Computed values

[DFT-LDA] rhombohedral Pt3IrAl4 (R3, No. 146): computed band gap = 0.00 eV
[PBE0@PBE] W2MoS3Se3, isolated sheet, ε_biax = +2% in plane: computed smallest direct gap = 2.612 eV
[Tersoff (force field)] ZnO, +2% [11-20] uniaxial strain (remark: without LO-TO splitting): highest zone-center phonon = 700 cm-1 [experimental value: ZnO (P63mc): highest zone-centre phonon = 552 cm⁻¹ (the silent B1 mode, at 10 K, by inelastic neutron scattering, on a single crystal)]
[RPBE] tetragonal ordered KTa0.5Nb0.5O3 (P4/mmm, No. 123): formation energy = -2.40 eV/atom
[GGA-PBEsol] TiSe (P63/mmc): density of states within about 0.2 eV of the Fermi level = 0.568 states/eV per atom
[GGA-PBE] tetragonal SrCl2 (P42/mnm, No. 136): static dielectric constant = 6.9 [experimental value: SrCl2 (Fm-3m): static permittivity = 9.2 (at 3.75 MHz)]
[PET-OMAD-S (machine-learned potential)] trigonal Nb4RuAlC2 (P-3m1, No. 164), +4.5% shear, axes [0001] and [11-20]: energy relative to the unstrained cell = 6.127 meV/atom, shear stress = 3.147 GPa
[DFT-LDA] B1 CdO (remark: doubtful): density of states within about 0.4 eV of the Fermi level = 0.050 states/eV per atom
[r2SCAN+D3(BJ)] orthorhombic ordered Sn0.25Ge0.75O2 (Cmmm, No. 65), -4.5% [001] uniaxial strain: electron effective mass = 0.27 m_e
[r²SCAN] orthorhombic LaScO3 (Pnma): hole mass (harmonic mean over directions) = 1.582 m_e
[r²SCAN] cubic Cs4Cu3NiF12 (Im-3m, No. 229): largest spin moment on one atom = 1.690 μB
[GGA-PBE] NiAs-type CrSb (P63/mmc): density of states within about 0.4 eV of the Fermi level = 0.583 states/eV per atom, spin polarisation near the Fermi level = 27.62 %, largest spin moment on one atom = 2.609 μB [experimental value: ordered moment = 2.7 μB (hexagonal, for Cr, neutron diffraction)]